Computed values

Within HSE06@PBE, MoPO5 (space group P4/n) (remark: doubtful) is found to have a calculated largest gap near EF of 2.367 eV.
Within HSE06@PBE, N at the O position (site 1 of 2) in ordered Ge0.5Si0.5O2 (space group C2221) (1 in every 16 substituted) (remark: doubtful) is found to have a calculated largest gap near EF of 3.047 eV.
Within PBE, a neutral O vacancy in baddeleyite-type NOTa (cell size N_atoms = 24) is found to have a calculated largest gap near EF of 1.333 eV and a calculated HOMO-LUMO gap of 0.000 eV. As measured, undoped NOTa (P21/c) has a band gap of 2.4 eV (powder, diffuse reflectance).
A neutral O vacancy (site 4 of 4) in Mg7ZnO8 (space group C2/m) (32-atom cell) was studied in PBE0@PBE, where its calculated largest gap near EF equals 4.232 eV and its calculated HOMO-LUMO gap equals 4.232 eV.
Within HSE06@PBE, neutral antisite Si on the Ge sublattice in ordered Ge1.5Si1.5N4 (space group P-6) (cell size N_atoms = 28) is found to have a calculated largest gap near EF of 4.438 eV and a calculated HOMO-LUMO gap of 4.438 eV.
F substituting for O (next to 2 Si and 1 Ti) in TiSiO4 (space group Cmmm) (25% F) was studied in WC, where its calculated largest gap near EF equals 2.133 eV and its calculated HOMO-LUMO gap equals 0.000 eV.
ordered W0.5Mo0.5SeTe (space group P3m1) was studied in LDA, where its calculated largest gap near EF equals 0.687 eV and its calculated HOMO-LUMO gap equals 0.687 eV.
Within HSE06, neutral antisite P on the Ga sublattice (site 2 of 3) in AsGa6P3Sb2 (space group P1) (cell size N_atoms = 48) is found to have a calculated largest gap near EF of 0.878 eV and a calculated HOMO-LUMO gap of 0.878 eV.
Within HSE06@PBE, a neutral O vacancy in periclase (MgO) (cell size N_atoms = 32) is found to have a calculated largest gap near EF of 4.121 eV and a calculated HOMO-LUMO gap of 4.121 eV. In the lab, undoped MgO (Fm-3m) shows a band gap of 7.8 eV.
Ge substituting for Si in willemite-II Si3N4 (space group I-43d) (1 in 12) was studied in HSE06@PBE, where its calculated largest gap near EF equals 5.163 eV and its calculated HOMO-LUMO gap equals 5.163 eV. In experiments on undoped Si3N4 (amorphous), the band gap is 5.0 eV (stoichiometric).
Within HSE06+D3(BJ), As6Ga5In (space group P3m1) is found to have a calculated largest gap near EF of 0.880 eV and a calculated HOMO-LUMO gap of 0.880 eV.
Mg at the Zn position (site 2 of 3) in ordered Cd0.4Zn0.6S (space group Cm) (1 in every 9 substituted) was studied in PW91, where its calculated largest gap near EF equals 1.554 eV and its calculated HOMO-LUMO gap equals 1.554 eV.